We ran r²SCAN+D3(BJ) on tetragonal CdAuAgGeTe4 [No. 82] (remark: doubtful: it includes the strain energy of another functional's geometry) and found that its energy of formation is -0.15 eV per atom.
When Ga4AlN4As [I-4m2] (at 10 GPa) is calculated with PBEsol (remark: without LO-TO splitting), the top optical phonon is 696 cm⁻¹.
When rhombohedral MoNiO3 [No. 148] is calculated with HSE06 (remark: doubtful: the run may have ended in a false, metastable or unconverged electronic or spin state), the net moment is 0.20 μB per atom.
We ran r²SCAN+rVV10 on trigonal MnSeF [No. 156] and found that its volume is 17.4 Å³ per atom.
We ran HSE06+D3(BJ) on triclinic Pt2S2SeTe [No. 1] and found that its computed band gap is 0.00 eV.
When alpha-GaN (+2.4% uniaxial strain along [11-20]) is calculated with PET-OMat-S (machine-learned potential), the volume is 11.9 Å³ per atom. In experiments on unstrained GaN (P63mc), the volume is 11.52 Å³/atom (diffraction).
We ran BLYP on tetragonal PdCo3Fe2 [No. 99] (on the lattice of Fe2Co3Ni) and found that its net moment is 1.65 μB per atom.
When orthorhombic ordered In0.75Al0.25 [No. 65] is calculated with PBEsol, the density of states within about 0.2 eV of the Fermi level is 0.442 states/eV per atom, the Drude plasma energy (mean over directions) is 11.06 eV and the resistivity times mean free path, ρλ (mean over directions) is 6.416 10⁻¹⁶ Ω m².
When tetragonal CuK4CsO2Se [No. 123] (+1.5% uniaxial strain along [001], other dimensions held) is calculated with r²SCAN+D3(BJ)-ATM, the energy relative to the unstrained cell is 1.237 meV/atom and the uniaxial stress, positive in tension is 0.897 GPa.
When β-Ga2O3 [C2/m] is calculated with B3PW91, the computed smallest direct gap is 4.431 eV. When it is measured, the smallest direct gap is 4.9 eV (β, ARPES).
When trigonal TaSi3C4 [No. 156] is calculated with r²SCAN, the density of states within about 0.2 eV of the Fermi level is 0.289 states/eV per atom.
We ran OFR2 on CaMg2La [Fm-3m] and found that its energy of formation is -0.12 eV per atom.
We ran HSE06 on tetragonal AgNaTe [No. 129] and found that its lattice constant a is 4.551 Å, its lattice constant c is 7.486 Å, its density is 5.536 g/cm³ and its mean distance to the nearest neighbour is 3.008 Å.
When rhombohedral RhCuS2 [No. 166] is calculated with HSE06, the energy of formation is -0.60 eV per atom.
When CoPt2Ni [C2/m] is calculated with MACE-MPA-0 (machine-learned potential), the highest zone-centre vibration of the computed cell is 228.4 cm⁻¹.
We ran PBEsol on monoclinic BiLaRb2Te4 [No. 10] and found that its energy of formation is -1.01 eV per atom.
We ran r²SCAN+rVV10 on Cd3Hg3Se2Te4 [Cm] (remark: doubtful: the gap is so narrow that the bands may be inverted) and found that its mean electron mass is 0.03 electron masses.
When tetragonal AlAuMg4 [No. 97] is calculated with HSE06, the computed band gap is 0.00 eV.
We ran r²SCANh on hexagonal ordered Cd0.5Hg0.5O [No. 194] and found that its volume is 16.3 Å³ per atom. When Cd0.5Hg0.5O (C2/m) is measured, the volume is 15.04 Å³/atom (diffraction).
We ran r²SCAN on CrB-type YSi (+3% biaxial strain in the (100) plane, other dimensions held) and found that its density of states within about 0.2 eV of the Fermi level is 0.515 states/eV per atom, its mean Fermi velocity is 4.560 10⁵ m/s, its energy relative to the unstrained cell is 25.36 meV/atom and its mean in-plane stress, positive in tension is 5.750 GPa.
We ran SevenNet-0 (machine-learned potential) on rhombohedral In2Zn2CdO6 [No. 160] (-3% biaxial strain in the (11-20) plane) and found that its lowest optical phonon at the zone centre (negative if imaginary) is 40.39 cm⁻¹.
We ran TASK on trigonal Pb2Sn4SeTe5 [No. 156] and found that its computed band gap is 0.64 eV.
When tetragonal ScGaAg2S4 [No. 82] is calculated with PET-OMAD-S (machine-learned potential), the elastic constant C44 is 15.35 GPa, the Poisson's ratio (Hill average) is 0.403, the longitudinal speed of sound in a polycrystal is 4.423 km/s, the transverse speed of sound in a polycrystal is 1.783 km/s and the elastic Debye temperature is 214.3 K.
We ran PBEsol on hexagonal Al2Mn [No. 191] (remark: not the ground state) and found that its density of states within about 0.4 eV of the Fermi level is 0.741 states/eV per atom, its spin polarisation near the Fermi level is -13.99 %, its highest zone-centre vibration of the computed cell is 458.2 cm⁻¹ and its largest spin moment on one atom is 1.709 μB.